Computed values

DFT-PBEsol predicts that tetragonal Al₄CoCu₂ in P4/mmm has an elastic constant C33 of 205.9 GPa, an elastic constant C44 of 89.92 GPa, a Poisson's ratio (Hill average) of 0.276, a longitudinal speed of sound in a polycrystal of 6.590 km/s, a transverse speed of sound in a polycrystal of 3.664 km/s and an elastic Debye temperature of 509.7 K.
DFT-PBEsol predicts that Cu3SbTe4 in I-42m has an energy of formation of -0.02 eV/atom.
MACE-MPA-0 (machine-learned potential) predicts that LiSc2NbO6 in R3 has a lowest optical phonon at the zone centre (negative if imaginary) of 133.2 cm⁻¹.
SevenNet-0 (machine-learned potential) predicts that BaSrCo2O6 in P-6m2 has a volume of 13.1 Å³/atom.
DFT-PBEsol predicts that Y4AsSb2Se in Cmmm has a volume of 26.2 Å³/atom.
DFT-PBEsol predicts that hexagonal ZnNb₄C₂As in P-6m2 ((0001) plane strained biaxially by -1.5%) has a volume of 13.9 Å³/atom.
LDA (VWN) gives cubic Ir₂MnGe in Fm-3m a net moment of 1.20 μB/atom.
DFT (r2SCAN) gives rhombohedral NiPtTi₂Si₂ in R3m (+1.2% uniaxial strain parallel to [11-20]) an onset of strong absorption (10 per μm) of 1.588 eV, a reflectance at 589 nm of 54.88 %, a refractive index at 589 nm of 5.775, an extinction coefficient at 589 nm of 2.302, a refractive index at 193 nm of 2.006 and an extinction coefficient at 193 nm of 2.411.
mBJ predicts that BiCl3 in Pmmn has an onset of strong absorption (10 per μm) of 4.544 eV, a reflectance at 589 nm of 12.04 %, a refractive index at 589 nm of 2.063, an extinction coefficient at 589 nm of 0.000, a refractive index at 193 nm of 1.414 and an extinction coefficient at 193 nm of 1.798.
DFT (r2SCAN) predicts that WC-type NbN (under an applied pressure of 1.5 GPa) has a density of states within about 0.2 eV of the Fermi level of 0.090 states/eV per atom and an enthalpy relative to the P63/mmc structure of -240.8 meV/atom.
DFT (LDA) gives rhombohedral Sn₂InCuO₆ in R3 (-4.5% [0001] uniaxial strain, lateral dimensions fixed) a density of states within about 0.2 eV of the Fermi level of 0.725 states/eV per atom.
DFT-PBEsol gives rhombohedral In₂LaTlCl₆ in R3 a bulk modulus of 14 GPa.
r2SCAN+D3(BJ) predicts that triclinic C₂₂H₁₄ in P-1 (under an applied pressure of 0.5 GPa) (remark: doubtful: the cell isn't fully relaxed) has a computed smallest direct gap of 0.544 eV. Experimentally, C22H14 (P-1) at ambient pressure has an optical gap of 1.84 eV (single crystal, 20 K, transmission EELS).
TPSS gives RhAl7 in P-6m2 (at 10 GPa) a density of states within about 0.2 eV of the Fermi level of 0.338 states/eV per atom.
DFT (r2SCAN) predicts that InAlWSe6 in P-31c has an energy of formation of -0.45 eV/atom.
rSCAN gives Cr8Ir in I4/mmm (+3% uniaxial strain along [001]) a density of states within about 0.2 eV of the Fermi level of 0.971 states/eV per atom.